DFT results

| Compound | Symmetry | System | Functional | Remark | Result | measured |
|---|---|---|---|---|---|---|
| Rb3TaTe4 | I-43m | - | HSE06 hybrid DFT | - | calculated band gap 2.0 eV | - |
| ScTi5N4 | Fddd | - | GGA-PBEsol | - | shear modulus 139 GPa; Young's modulus 338 GPa | - |
| PaPtSn | F-43m | - | r2SCAN meta-GGA | - | volume 25 Å³/atom | - |
| Ta16Au3C8Sb3 | Imm2 | - | r2SCAN meta-GGA | - | density 14.46 g/cm³; energy above competing phases 42 meV/atom; cohesive energy 7.40 eV/atom; states at Fermi level 0.31 per eV per atom | - |
| cuprite Cu2O | - | - | r2SCAN+rVV10 | - | volume 13 Å³/atom | volume 12.96 Å³/atom (diffraction) |
| NaCrSnO4 | Pmc21 | elements: metals | r2SCAN meta-GGA | - | energy of the cheapest swap of two unlike atoms 0.04 eV | - |
| TlYTeSe | R3m | start: r²SCAN | G₀W₀@r2SCAN | - | least direct gap by G0W0 from r2SCAN 2.81 eV; excess of the least direct gap over the band gap by G0W0 from r2SCAN 0.95 eV | - |
| Ba6Ca2La6AgW6O36 | P-1 | - | r2SCAN+U+rVV10 | - | bulk modulus 108 GPa | - |
| TiNb6Se13 | P21/m | - | r2SCAN+rVV10 | - | energy of formation -1.1 eV/atom | - |
| BaBi3 | Pm-3m | - | r2SCAN meta-GGA | - | volume 34 Å³/atom | - |
| CsCuAl2Hf4N8 | P-3m1 | - | r2SCAN meta-GGA | - | shear modulus 88 GPa; Young's modulus 224 GPa | - |
| Lu2Sc4MoN8 | Cm | - | r2SCAN meta-GGA | - | calculated band gap 0.8 eV | - |
| KSnF3 | P212121 | - | r2SCAN+rVV10 | - | density 3.88 g/cm³; energy above competing phases 45 meV/atom; cohesive energy 4.11 eV/atom | - |
| Ra6AgS5 | P-3m1 | (01-13) facet | r2SCAN+rVV10 | - | work function 2.0 eV | - |
| Cs3ICl2 | P4/mmm | - | r2SCAN+rVV10 | - | hole self-trapping energy 0.53 eV; depth of the self-trapped hole's level 1.56 eV; hole hopping barrier 0.07 eV | - |
| DyPt3Si2 | C2/m | (100) surface | r2SCAN meta-GGA | - | surface energy 1.5 J/m2 | - |
| MgSc6C2O6 | Fm-3m | - | r2SCANh | - | calculated least direct gap 0.57 eV; density 3.92 g/cm³; energy above competing phases 38 meV/atom | - |
| Lu2O2Te | Amm2 | - | GGA-PBEsol | - | density 9.01 g/cm³; energy above competing phases 34 meV/atom | - |
| Ga2Te3 | I-42d | - | r2SCAN+rVV10 | - | shear modulus 21 GPa; Young's modulus 53 GPa | - |
| Mn4MoN5 | P63/mmc | - | r2SCAN meta-GGA | - | largest atomic moment 3.51 μB; magnetisation 0.00 T; size of the spin polarisation at Fermi level 0.00 %; lead of parallel spins over the best other order -159 meV per magnetic atom | - |
| KTiW2Si6N12 | P-62m | - | r2SCAN meta-GGA | - | energy of formation -1.2 eV/atom | - |
| Na2TiAs2 | Ibam | - | GGA-PBEsol | - | bulk modulus 29 GPa | - |
| chalcopyrite CuAlS2 | - | interstitial hydrogen | r2SCAN+rVV10, against HSE06's band edges | - | defect's donor level, below the conduction-band bottom 1.88 eV; defect's acceptor level, above the valence-band top 1.26 eV; defect's deepest level, from the nearer band edge 1.26 eV | - |
| CrTi2N3 | C2/m | - | r2SCAN meta-GGA | - | shear modulus 185 GPa; Young's modulus 455 GPa | - |
| MgNiHg4 | Cmmm | - | r2SCAN meta-GGA | - | volume 20 Å³/atom | - |
| CaNi7Al8 | R3m | - | r2SCAN meta-GGA | - | volume 14 Å³/atom | - |
| Hf3Se2 | I4/mmm | (001) facet, slab: large | RPBE | - | adsorption energy of H by RPBE 0.74 eV; adsorption energy of Cl by RPBE -0.21 eV; adsorption energy of H less that of Cl by RPBE 0.96 eV | - |
| Na2HfTe3 | C2/m | - | G0W0 with spin-orbit coupling | - | calculated band gap 1.7 eV | - |
| TlSrO2 | R-3m | (10-17) surface | r2SCAN meta-GGA | perhaps lowered by a distortion | surface energy 0.1 J/m2 | - |
| Si4Te5Se3 | P21/c | - | r2SCAN meta-GGA | - | calculated band gap 1.7 eV | - |
| RbKHfO2(O2) | P21/c | - | r2SCAN meta-GGA | - | Young's modulus 48 GPa | - |
| Sr3Mg4ON4 | C2/m | - | an estimate of Ce³⁺'s light (r2SCAN+U ΔSCF and a learned potential's force constants) | - | estimated Stokes shift of Ce³⁺ 0.17 eV; estimated width of each of Ce³⁺'s two emission bands at 300 K 170 meV | - |